Simulation summary

According to LAK, LiEuPSe4 in Ama2 has a unit-cell edge length a of 9.927 Å, a b-axis lattice constant of 10.031 Å and a c-axis length of 7.617 Å. Experiment gives LiEuPSe4 (Ama2) a = 10.559, b = 10.415, c = 6.492 Å (crystal structure refinement, on the paper's own axes).

At the r²SCAN0 level, neodymium ditelluride in No. 129 shows a unit-cell edge length a of 4.492 Å and a c-axis length of 9.139 Å. Experiment gives it a = 4.377, c = 9.06 Å (Cu2Sb type).

According to OFR2, Pd2Ga in No. 62 has a unit-cell edge length a of 5.499 Å, a b-axis lattice constant of 4.039 Å and a c-axis length of 7.773 Å. When it is measured, a = 5.493, b = 4.064, c = 7.814 Å (diffraction, on the paper's own axes).

At the AM05 level, KInSe2 in No. 15 shows a unit-cell edge length a of 11.542 Å, a b-axis lattice constant of 11.548 Å, a c-axis length of 15.837 Å and a β of 100.42 degrees.

According to revPBE, cerium tetraboride in No. 127 has a unit-cell edge length a of 7.207 Å and a c-axis length of 4.094 Å. As measured, it has a = 7.202, c = 4.093 Å (tetragonal).

At the BEEF-vdW level, bismuth telluride chloride in No. 186 shows a unit-cell edge length a of 4.341 Å and a c-axis length of 13.601 Å. In the lab, it shows a = 4.245, c = 12.399 Å (hexagonal layered low-pressure phase, single crystal, single-crystal XRD).

According to HSE06+D3, TiBr4 in Pa-3 has a unit-cell edge length a of 11.008 Å. In experiments on TiBr4 (Pa-3), a = 11.25 Å (cubic, SnI4 type).

At the DFT (PBE) level, Pb3BiV3O12 in No. 9 shows a unit-cell edge length a of 10.987 Å, a b-axis lattice constant of 15.547 Å and a β of 125.33 degrees.

At the DFT (PBEsol) level, orthorhombic praseodymium scandate shows a unit-cell edge length a of 5.784 Å, a b-axis lattice constant of 8.007 Å and a c-axis length of 5.584 Å. In the lab, it shows a = 5.78, b = 8.025, c = 5.608 Å (diffraction, on the paper's own axes).

At the HSE06+D3 level, NaCl-type yttrium antimonide shows a unit-cell edge length a of 6.084 Å. Experiment gives it a = 6.165 Å (single crystal, 293 K, single-crystal X-ray diffraction).

According to r²SCAN-L, cubic cesium silver antimony chloride has a unit-cell edge length a of 10.704 Å. Measurements on it find a = 10.701 Å (powder X-ray diffraction).

At the DFT (PBE) level, OsO2 in P42/mnm shows a unit-cell edge length a of 4.511 Å and a c-axis length of 3.211 Å. In experiments on it, a = 4.5, c = 3.184 Å.